- Heusler AlCu₂Ti: DFT (LDA) average volume per atom 12.8 Å3/atom; vs expt.: volume = 13.66 Å³/atom (diffraction)
- Hg₂Pb₃S₆Zn (P3m1): r2SCAN+SOC harmonic mean of the directional hole effective masses 0.566 m0
- CuP₂Sc₃Te₂ (P4̄m2): BLYP calculated band-gap energy 0.61 eV
- W5GeSi4 (P4/mmm): DFT-r2SCAN calculated band-gap energy 0.00 eV
- ordered Hg₀.₃₇₅Zn₀.₆₂₅S₀.₆₂₅Se₀.₃₇₅ (P3m1), +1.2% (0001) biaxial strain: DFT-PBEsol average volume per atom 22.9 Å3/atom
- CrMoV₂ (Fm3̄m), ε_[110] = +0.75%, uniaxial: DFT-r2SCAN average volume per atom 13.3 Å3/atom
- Ru₂SbTa (P4/mmm), same cell size and shape as HfRu₂Sb: PBEsol+DMFT maximum long-time d-shell magnetic moment in the paramagnetic phase 0.144 μ_B, maximum instantaneous local moment of a d shell 1.490 μ_B, quasi-particle mass in units of the bare band mass 1.134
- Ca₄ClPTe₂ (I4/mmm): AK13 relative permittivity εr (electronic contribution, averaged over directions) 4.772, directionally averaged long-wavelength refractive index 2.185, birefringence (ne − no) -0.025
- tetragonal O₃PbTi (P4mm), +1.5% (110) biaxial strain: DFT-r2SCAN (remark: doubtful: two programs disagree under PBEsol) unit-cell edge length c 4.422 Å; vs expt.: unstrained O3PbTi (P4mm): a = 3.904, c = 4.157 Å (295 K, experimental ambient value quoted from Joseph et al.)
- In₂Na₂OSe₃ (C2): DFT-PBEsol (remark: doubtful) low-frequency dielectric constant 10.0
- Cl₆CsInPb (P312), ε_[112̄0] = -0.8%, uniaxial: DFT-PBEsol E_strain 0.063 meV atom⁻¹, axial stress under uniaxial loading (tensile positive) -0.071 GPa
- Nb2Os3Sn2 (R3m): evGW0@r2SCAN calculated band-gap energy 0.25 eV
- In3GaAl2N6 (P3m1), +2.4% biaxial strain in the (0001) plane: r2SCAN+D3(BJ)-ATM average volume per atom 13.4 Å3/atom
- Ge3S2Se4 (P-3m1): DFT (LDA) compression modulus 42 GPa
- CdCs₂Na₂P₂ (R3̄m): SCAN+rVV10 E_f -0.39 eV atom⁻¹
- AgO₂Rb₅Te (P4/mmm): DFT-PBEsol average volume per atom 33.2 Å3/atom
- MnCd3O4 (Pmmm), on the lattice of MgCd3O4: DFT-HSE06 magnetic moment per atom 0.62 Bohr magnetons per atom
- B₂Mo (I4₁/amd): DFT-PBEsol intrinsic resistivity at 300 K 25.2 μΩ-cm; vs expt.: B2Mo (phase not stated): resistivity = 45 μΩ cm (293 K)
- MgO₆V₂ (C2/m), +1.6% (001) biaxial strain: DFT-PBEsol (remark: doubtful: this method may have relaxed the cell to another structure than the given one) low-frequency dielectric constant 12.5
- ordered Sc₀.₂₅In₀.₅Al₀.₂₅N (P2/m): DFT-HSE06 calculated band-gap energy 2.03 eV
- SnCl3 (C2/m), at 2 GPa: r2SCAN+D3(BJ) (remark: doubtful: the cells may differ in a second way, such as a distortion that only some of them made, so their differences needn't come from the stated change) calculated smallest direct gap 2.791 eV
- SiTi₃ (Pm3̄n): PET-OMat-S (machine-learned potential) (remark: without LO-TO splitting) maximum zone-center phonon frequency (no LO-TO splitting) 308 1/cm
- AuMgZn₂ (I4/mmm): DFT-r2SCAN (remark: without LO-TO splitting) maximum zone-center phonon frequency (no LO-TO splitting) 265 1/cm
- B5PAs2Sb2 (Imm2): PBEsol+D3(BJ) (remark: doubtful: it includes the strain energy of another functional's geometry) E_f 0.13 eV atom⁻¹